DFT results

crystal; space group; case; experimental value; functional; remark; result
tetragonal SrMoO4; -; (001) face, 12.2 Å thick film; -; r2SCAN; -; ionization potential 7.41 eV
Ag5CuSn2; Pm, No. 6; In-on-Sn substitution (site 2 of 2), substitution level 1/8; -; rev-vdW-DF2; -; DOS near E_F (about ±0.4 eV) 0.258 states/eV per atom
SrAl2Ga2; I4/mmm, No. 139; -; -; PET-OMat-S (machine-learned potential); -; formation energy referenced to the I4/mmm phases of SrAl4 and SrGa4 -41.92 meV per atom
Pb3SSeTe; P3m1; -; -; MACE-MPA-0 (machine-learned potential); -; formation energy from the elements -0.51 eV per atom
ordered Sb2Se0.5Te2.5; P-1, No. 2; neutral Sb vacancy (next to 1 Se and 5 Te), supercell size: 30 atoms, reference: pure elements; -; PET-OMat-S (machine-learned potential); doubtful: it includes the strain energy of another functional's geometry; defect formation enthalpy ΔH_f 1.20 eV
low quartz (SiO2); -; (0001) face, 7.3 Å thick film; bulk SiO2 (P42/mnm): optical gap = 8.75 eV (single crystal, 290 K, optical absorption threshold); HSE06; -; computed lowest direct bandgap 5.183 eV
LuCu5; I-4m2, No. 119; neutral Lu on the Cu site (6-fold site), -2% biaxial (001) strain, 24-atom supercell, Cu-rich conditions; -; BLYP; doubtful: it includes the strain energy of another functional's geometry; defect formation enthalpy ΔH_f 3.57 eV
Si6C5Ge; Pmm2; Ga substituting for Si (site 1 of 4), 1 in 24; -; r2SCAN; -; "a 3.141 Å; lattice parameter b 9.790 Å; c lattice constant 4.579 Å; average distance from the dopant site to its 4 nearest neighbors 2.049 Å; per-atom volume change ΔV/V_0 0.936 %"
GeBiSbSe4; R3m, No. 160; -; -; HSEsol; -; computed lowest direct bandgap 0.329 eV
Sr2Co2O5; P4/mmm, No. 123; neutral O vacancy (next to 2 Co), 36-site supercell; -; PBE; -; "DOS near E_F (about ±0.4 eV) 0.561 states/eV per atom; spin polarization near E_F -79.96 %; maximum atom-resolved spin moment 2.316 Bohr magnetons"
La3Y3TaNbO14; P1; -; -; r2SCAN; -; cell volume per atom 14.0 Å3/atom
zinc-blende CuCl; F-43m; (110) surface, 7.5 Å film; -; r2SCAN+D3(BJ); -; ionization potential 5.40 eV
ordered Sn0.5Si0.5O2; C2221, No. 20; (110) face, 15.3 Å thick film; -; PBE0@PBE; -; computed lowest direct bandgap 5.336 eV
BaSrBi; Imm2, No. 44; (010) face, 5.3 Å thick film; -; PBE; -; "average nearest-neighbour interatomic distance 3.451 Å; film thickness t from the outermost nuclear positions 5.105 Å; separation of the closest pair of atoms 3.340 Å"
ordered Sn0.0625Ge0.0625Si0.875; Cm, No. 8; -; -; PBE; doubtful: it includes the strain energy of another functional's geometry; formation energy referenced to the Pm phases of GeSi7 and SnSi7 3.442 meV per atom
Hg2ZnSeTe2; Imm2, No. 44; (100) face, 8.8 Å thick film; -; HSEsol; -; computed band gap 1.38 eV
BiSbSe3; R3m; sheet, 1 layer; -; PBEsol+D3(BJ); -; ionization potential 5.49 eV
Mg2TiSiO6; Cm, No. 8; -; -; RPBE; doubtful: it includes the strain energy of another functional's geometry; formation energy from the elements -2.54 eV per atom
Ge3N4; I-43d; -; Ge3N4 (phase not stated): formation enthalpy = -65.3 kJ/mol (298 K); PBEsol; doubtful: it includes the strain energy of another functional's geometry; formation energy from the elements -0.10 eV per atom
ordered AlAs0.5Sb0.5; R3m, No. 160; (11-20) face, 6.3 Å thick film; -; PBEsol; -; ionization potential 4.99 eV
β-tin-type InSb; I-4m2, No. 119; (100) face, 11.6 Å thick film; -; MACE-MPA-0 (machine-learned potential); -; surface energy 0.26 J/m2
BaSrAlNbO6; I4/mmm, No. 139; -; -; PBEsol; -; cell volume per atom 12.3 Å3/atom
ZrTiNbN3; Imm2, No. 44; -; -; PBEsol; -; formation energy from the elements -1.69 eV per atom
SnSSe; C2/m, No. 12; two-dimensional crystal, number of layers: 1; -; HSE06@PBE; -; ionization potential 6.61 eV
ordered Si0.5Ge0.5; P21, No. 4; neutral Ge vacancy (site 5 of 8), 32-site supercell; -; GFN1-xTB (tight binding); -; computed E_gap (HOMO-LUMO) 0.000 eV
tetragonal γ-LiAlO2; -; (001) face, 4.7 Å thick film; -; PBE+D3(BJ); -; ionization potential 6.06 eV
PtPd5Si3; Amm2; -; -; PW91; doubtful: it includes the strain energy of another functional's geometry; formation energy from the elements -0.67 eV per atom
ScTaC2; R-3m, No. 166; (11-20) face, 9.6 Å thick film; -; PBE; -; "average nearest-neighbour interatomic distance 2.143 Å; film thickness t from the outermost nuclear positions 7.944 Å; separation of the closest pair of atoms 2.052 Å"
In4Te3S3; P1; -; -; optB86b-vdW; -; electron effective mass 0.13 m_e
In3Ga9TeSe2S9; P31m, No. 157; -; -; PBE+D3(BJ); -; "directionally averaged hole effective mass (harmonic mean) 0.351 m_e; formation energy referenced to the P3m1 phases of InGa3SeS3 and InGa3TeS3 -2.846 meV per atom"
RuIrGaAl; P4mm, No. 99; (110) face, 8.5 Å thick film; -; PBEsol; -; DOS near E_F (about ±0.2 eV) 0.755 states/eV per atom
WMo3S8; P-6m2; O substituting for S (site 1 of 4), 1 in 24; -; rVV10; -; substitution energy E_sub -1.30 eV